Computed values

r²SCAN+rVV10 run on NbLaNaKO₅ in P4/nmm finished: volume = 15.2 Å³/atom; vs expt.: volume 15.55 Å³/atom (diffraction)
GGA-PBEsol run on V₁₅Bi intermetallic in Fm3̄ finished: volume = 13.7 Å³/atom
r²SCAN+rVV10 run on CuRb₄O₂I₂ in Fmmm finished: volume = 32.0 Å³/atom
r²SCAN run on Ca₅Si₂N₆ in C2/m finished: volume = 14.9 Å³/atom
r²SCAN run on LiNbO₂ (lithium niobium oxide) in Cm, no spin finished: volume = 9.8 Å³/atom; vs expt.: LiNbO2 (P63/mmc): volume 9.66 Å³/atom (diffraction)
r²SCAN run on CsOsF₆ (cesium osmium fluoride) in R3̄ finished: volume = 17.8 Å³/atom
r²SCAN+U run on Mn₂SnO₄ (manganese tin oxide) in Imma finished: volume = 12.6 Å³/atom
r²SCAN run on RuKO₂F in I4₁/a finished: volume = 14.3 Å³/atom
GGA-PBE run on SrZnB2O5 in Ima2 finished: volume = 12.2 Å³/atom
GGA-PBE run on Rh3Ga in P63/mmc finished: volume = 14.2 Å³/atom
r²SCAN+rVV10 run on diaboleite (Pb₂CuO₄H₄Cl₂) finished: volume = 14.3 Å³/atom; vs expt.: volume 14.63 Å³/atom (diffraction)
r²SCAN run on GdFeNi₄Si₃ (gadolinium iron nickel silicide) in P4/mmm finished: volume = 13.3 Å³/atom
r²SCAN run on NaSbB₂O₆ in R3̄ finished: volume = 10.7 Å³/atom
GGA-PBE run on Ce₂Rh₃Si₅ (cerium rhodium silicide) in Ibam finished: volume = 17.0 Å³/atom
r²SCAN run on Na₂SO₃ in P3̄ finished: volume = 13.0 Å³/atom; vs expt.: volume 13.10 Å³/atom (diffraction)
r²SCAN run on Sr2FeRuO6 in P4/mmm finished: volume = 11.9 Å³/atom
r²SCAN run on Mn₂SnSb (manganese tin antimonide) in P6̄m2 finished: volume = 21.1 Å³/atom
r²SCAN run on Mn₂Co₅Sb (manganese cobalt antimonide) in P4/mmm finished: volume = 12.6 Å³/atom
r²SCAN+rVV10 run on LaLuSe₃ (lanthanum lutetium selenide) in Cmcm finished: volume = 26.4 Å³/atom
r²SCAN run on In₄Ba₅Te₄S₇ in Imm2 finished: volume = 32.4 Å³/atom; vs expt.: volume 31.43 Å³/atom (293 K, diffraction)
GGA-PBE run on LiNiVF₆ (lithium nickel vanadium fluoride) in P4₂nm finished: volume = 11.2 Å³/atom
r²SCAN run on Th₃Mn₂Ge₂O₄ in I4/mmm finished: volume = 16.9 Å³/atom
r²SCAN+D3 run on MgVO2(OH)2 in P21212 finished: volume = 8.0 Å³/atom
r²SCAN+rVV10 run on CaSb2O4 in P4/mmm finished: volume = 18.6 Å³/atom
r²SCAN+rVV10 run on Cs₂SbBr₅ in I4mm finished: volume = 39.1 Å³/atom
GGA-PBE run on Gd₃Zn₁₁ intermetallic in Immm finished: volume = 18.3 Å³/atom; vs expt.: volume 18.25 Å³/atom (diffraction)
r²SCAN+rVV10 run on ThS₂ (thorium sulfide) in P6₃mc finished: volume = 28.6 Å³/atom; vs expt.: ThS2 (Pnma): volume 22.29 Å³/atom (diffraction)
r²SCAN+U+rVV10 run on CoThI₆ (cobalt thorium iodide) in R3 finished: volume = 40.1 Å³/atom
r²SCAN run on Gd₃PdAg₂Al₃ intermetallic in P6̄2m finished: volume = 21.2 Å³/atom
GGA-PBE run on LiFe₆Ge₄ (lithium iron germanide) in R3̄m finished: volume = 12.9 Å³/atom; vs expt.: volume 13.13 Å³/atom (diffraction)
r²SCAN+U run on MnPbTeO₆ in P312 finished: volume = 13.6 Å³/atom
r²SCAN run on Cs2As4O7 in C2 finished: volume = 21.9 Å³/atom